formula  symmetry  system  method  remark  result  lab value
Ti2InC  P63/mmc  -2.25% uniaxial strain along [0001], other dimensions held  HSE06  -  mean density of states in a window of roughly ±0.2 eV centred on E_F 0.220 states/eV per atom; strain energy 6.958 meV atom⁻¹; stress along the uniaxial loading direction (positive for tension) -6.731 GPa  -
V3Ir5  Amm2  -  HSE06  -  mean density of states in a window of roughly ±0.2 eV centred on E_F 0.520 states/eV per atom; Voigt–Reuss–Hill shear modulus 169.5 GPa; modulus of elasticity (Hill average) 435.0 GPa; isotropic Poisson ratio (VRH) 0.283; polycrystalline longitudinal elastic wave velocity v_l 5.721 km/s; transverse sound velocity v_t of the polycrystalline aggregate 3.147 km/s  -
tetragonal CoNiCu  P4mm, #99  -  LDA  -  mean density of states in a window of roughly ±0.2 eV centred on E_F 1.151 states/eV per atom; degree of spin polarisation around E_F -63.16 %; max. atomic spin moment m_s 1.617 Bohr magnetons  -
B11 TiCu  -  (100) biaxial strain, ε_∥ = +2.4%, ε_⊥ = 0  PBEsol  -  mean density of states in a window of roughly ±0.2 eV centred on E_F 0.635 states/eV per atom; mean magnitude of the group velocity on the Fermi surface 3.782 10⁵ m/s; strain energy 15.27 meV atom⁻¹; ⟨σ_∥⟩ (tension positive) 6.896 GPa  -
La4Zr  R-3m  at 2 GPa  PBEsol  -  mean density of states in a window of roughly ±0.2 eV centred on E_F 1.510 states/eV per atom  -
χ-WCo₃  -  (101̄0) biaxial strain, ε = -3%  r2SCAN+rVV10  -  mean density of states in a window of roughly ±0.2 eV centred on E_F 0.520 states/eV per atom; degree of spin polarisation around E_F 8.45 %; max. atomic spin moment m_s 0.752 Bohr magnetons  -
cubic Pt₃Rh  Pm3̄m, #221  -  r2SCAN+SOC  -  mean density of states in a window of roughly ±0.2 eV centred on E_F 1.558 states/eV per atom  -
tetragonal BaMg₂AgZn  I4mm, #107  -  optPBE-vdW  -  mean density of states in a window of roughly ±0.2 eV centred on E_F 0.695 states/eV per atom  -
tetragonal Au₅Li  P4/mmm, #123  -  r2SCAN+rVV10  doubtful  mean density of states in a window of roughly ±0.2 eV centred on E_F 0.229 states/eV per atom  -
rock-salt zirconium(II) oxide  -  -  MS0  -  mean density of states in a window of roughly ±0.2 eV centred on E_F 0.457 states/eV per atom; mean magnitude of the group velocity on the Fermi surface 7.761 10⁵ m/s  -
tetragonal PdCu₂Ga  P4/mmm, #123  -  r2SCAN-L  -  mean density of states in a window of roughly ±0.2 eV centred on E_F 0.430 states/eV per atom; mean magnitude of the group velocity on the Fermi surface 6.513 10⁵ m/s  -
orthorhombic AgCu₅Sn₂  Amm2, #38  -  optB86b-vdW  doubtful  mean density of states in a window of roughly ±0.2 eV centred on E_F 0.281 states/eV per atom  -
B19 MoIr  -  uniaxial strain ε = -3% along [001]  r2SCAN+SOC  -  mean density of states in a window of roughly ±0.2 eV centred on E_F 0.632 states/eV per atom; mean magnitude of the group velocity on the Fermi surface 5.763 10⁵ m/s; stress along the uniaxial loading direction (positive for tension) -15.98 GPa  -
tetragonal Ti₃Cu₄  I4/mmm, #139  -  LDA  -  mean density of states in a window of roughly ±0.2 eV centred on E_F 0.632 states/eV per atom; degree of spin polarisation around E_F -0.32 %; max. atomic spin moment m_s 0.118 Bohr magnetons  ordered moment = 0.17 μB (single crystal, for Ti, 5 K, single-crystal neutron diffraction)
trigonal Au₂CuAl₃  P3̄m1, #164  -  vdW-DF  -  mean density of states in a window of roughly ±0.2 eV centred on E_F 0.303 states/eV per atom  -
orthorhombic Mn₂InGa₂  Cmmm, #65  -  r2SCAN  not the ground state  mean density of states in a window of roughly ±0.2 eV centred on E_F 0.374 states/eV per atom; degree of spin polarisation around E_F -2.39 %; max. atomic spin moment m_s 3.896 Bohr magnetons  -
trigonal Zr₂SSeTe₂  P3m1, #156  same cell size and shape as Mo₂SSeTe₂  LDA  -  mean density of states in a window of roughly ±0.2 eV centred on E_F 0.851 states/eV per atom  -
orthorhombic Si₃C  Imm2, #44  (001) biaxial strain, ε = -4.5%  HSE06  -  mean density of states in a window of roughly ±0.2 eV centred on E_F 0.128 states/eV per atom; strain energy 46.97 meV atom⁻¹; ⟨σ_∥⟩ (tension positive) -10.63 GPa  -
trigonal Hf₂SiN₄  P3̄m1, #164  same cell size and shape as Hf₂CN₄  TPSS  -  mean density of states in a window of roughly ±0.2 eV centred on E_F 0.115 states/eV per atom  -
Ag2Se  Cmcm  -  r2SCAN  -  mean density of states in a window of roughly ±0.2 eV centred on E_F 0.118 states/eV per atom; relative energy vs. the P212121 polymorph 52.56 meV atom⁻¹  -
monoclinic Sc₂TiC₂  C2/c, #15  -  optB88-vdW  -  mean density of states in a window of roughly ±0.2 eV centred on E_F 0.599 states/eV per atom  -
cubic MnCu₂Ga  Fm3̄m, #225  -  WC  -  mean density of states in a window of roughly ±0.2 eV centred on E_F 0.335 states/eV per atom; mean magnitude of the group velocity on the Fermi surface 7.469 10⁵ m/s; degree of spin polarisation around E_F 0.30 %; max. atomic spin moment m_s 3.430 Bohr magnetons  -
CaCo2O6  P-31m  +2.25% uniaxial strain along [11-20]  r2SCAN  doubtful: the cells may differ in a second way, such as a distortion that only some of them made, so their differences needn't come from the stated change  mean density of states in a window of roughly ±0.2 eV centred on E_F 0.471 states/eV per atom; strain energy 1.899 meV atom⁻¹  -
cubic MoV  Pm3̄m, #221  -  HSEsol  -  mean density of states in a window of roughly ±0.2 eV centred on E_F 0.522 states/eV per atom; mean magnitude of the group velocity on the Fermi surface 8.342 10⁵ m/s  -